DFT results

* ordered Sn0.25Si0.75 in P-6m2, point defect In_Si (next to 4 Si), 1 in 24: r²SCAN (remark: doubtful: the k-mesh, or the interpolation on it, may be too coarse) N(E) within ~0.4 eV of EF 0.088 states/eV per atom
* PdNiGe2 (palladium nickel germanide) in Pmc21, (010) surface plane, 12.0 Å film: PBE (remark: doubtful: it includes the strain energy of another functional's geometry) γ_surf 1.4 J/m²
* rock-salt lead selenide(110) slab, 17.6 Å film: HSE06 ionisation energy 5.1 eV
* In3P2Sb in P3m1, point defect Sn_Sb, 1 in 4: PBEsol a 4.270 Å, lattice constant c 10.72 Å, ⟨d⟩ from the doped site to its 4 NNs 2.748 Å, atomic volume change ΔΩ/Ω0 -0.407 %
* titanium orthosilicate(100) slab in Cmmm, 15.6 Å film: PBEsol electron affinity (EA) 6.6 eV
* CaMn2Ge2 in I4/mmm: LDA N(E) within ~0.2 eV of EF 0.548 states/eV per atom, spin polarisation of the electronic states near the Fermi level -31.72 %, maximum atom-resolved spin moment 2.484 μ_B [lab value: ordered moment = 2.7 μB (for Mn, 2 K, neutron diffraction)]
* NiCuAl in P3m1, (11-20) surface, 4.0 Å film: PBE N(E) within ~0.2 eV of EF 0.992 states/eV per atom
* gallium phosphide in R-3m: HSE06 theoretical maximum gap around the Fermi energy 1.503 eV, theoretical energy of the lowest unoccupied state relative to the highest occupied state 1.503 eV [lab value: GaP (F-43m): band gap = 2.25 eV (p-type)]